Calculated properties

Q: What does PET-OMAD-S (machine-learned potential) give for In2Ga3P5 in R3m?
A: The G_Hill is 36.58 GPa, the Hill-averaged Young's modulus is 93.72 GPa, the C11 is 125.3 GPa, the C12 is 46.21 GPa, the C13 is 39.00 GPa and the C33 is 143.0 GPa.

Task: estimate the PBEsol result for LuSbAs in C2.
Answer: mean atomic volume 23.0 Å^3/atom

Task: estimate the MACE-MPA-0 (machine-learned potential) result for Ta3Nb4C7 in C2/m (remark: without LO-TO splitting).
Answer: ω_max(Γ) 640 cm⁻¹

Task: estimate the LDA result for aurous iodide in P4_2/ncm (+1.5% biaxial strain in the (001) plane).
Answer: E(ε) − E(0) 1.659 meV per atom and average in-plane stress (tensile positive) 0.594 GPa

Q: What does r²SCAN+D3(BJ) give for SnZnO2 in P4mm?
A: The heat of formation is -1.28 eV atom⁻¹.

Q: What does PBEsol give for PbCdS2O6 in Pm?
A: The harmonic average of the effective mass of holes over crystal directions is 1.587 m0.

Task: estimate the PBEsol result for PbSi2Ge3 in P3m1.
Answer: heat of formation 0.20 eV atom⁻¹

Q: What does HSE06@PBE give for Ag2GaAlO4 in C2/m?
A: The theoretical VBM–CBM gap is 1.64 eV.

Q: What does PBE give for KLiNb2O6 in R32 (at 6 GPa)?
A: The theoretical min. direct gap is 2.140 eV.

Task: estimate the PBE result for GaB2N2P in P3m1 (remark: without LO-TO splitting).
Answer: ω_max(Γ) 968 cm⁻¹

Task: estimate the PBEsol+D3(BJ) result for cassiterite (tin(IV) oxide).
Answer: mean atomic volume 12.4 Å^3/atom
In the lab, it shows a volume of 11.91 Å³/atom (diffraction).

Q: What does PBE0@PBE give for a sheet of tungsten(IV) selenide (on the lattice of WS2)?
A: The CBM depth below vacuum is 2.96 eV.

Task: estimate the PBEsol result for Li12Au4SO11 in Amm2.
Answer: lattice constant a 3.665 Å, b 12.96 Å, c 13.09 Å, mass density 5.763 g/cm3 and mean nearest-neighbor separation 1.947 Å

Task: estimate the r2SCAN result for TaW2 in Fmmm (+1.5% uniaxial strain along [010]).
Answer: N(E) within ~0.2 eV of EF 0.446 states/eV per atom and Fermi velocity averaged over the Fermi surface 7.512 10⁵ m/s

Q: What does PBE give for TmFe2C2 in Fddd?
A: The mean atomic volume is 11.0 Å^3/atom.

Q: What does r²SCAN+SOC give for a sheet of LaTe2I2 (on the lattice of HfTe2I2)?
A: The ionization potential (IP) is 5.62 eV.